Benchmark for Ca2V2O7 (P-1)

Band gap
- calculated, GW (G₀W₀@r2SCAN): 5.17 eV
- calculated, HSE: 4.56 eV
- calculated, HSEsol: 4.52 eV
- calculated, PBEsol+U: 3.27 eV
- calculated, TASK: 3.57 eV
- calculated, an optimally tuned hybrid: 5.33 eV
- calculated, DD-RSH-CAM: 6.35 eV
- calculated, r²SCAN: 3.23 eV
- calculated, rev-vdW-DF2: 2.81 eV
- calculated, LDA: 2.80 eV
- calculated, BEEF-vdW: 2.86 eV
- calculated, r2SCAN+rVV10: 3.23 eV
- calculated, GGA-PBEsol: 2.87 eV
- calculated, Hartree-Fock: 13.42 eV
- lab: 2.67 eV (powder, UV-visible absorption edge)

Formation energy
- calculated, r²SCAN: -3.016 eV/atom
- calculated, HSE: -2.861 eV/atom
- calculated, GGA-PBEsol: -2.836 eV/atom
- calculated, PBE+U: -2.921 eV/atom
- calculated, HSEsol: -2.919 eV/atom
- calculated, r2SCAN+rVV10: -3.054 eV/atom
- lab: -3083 kJ/mol, or -2.905 eV/atom (formation enthalpy, 298 K, Kubaschewski's thermochemical tables)
- lab: -3088.6 kJ/mol, or -2.9101 eV/atom (formation enthalpy, 298 K)
- lab: -3083.4 kJ/mol, or -2.9052 eV/atom (formation enthalpy, 298 K)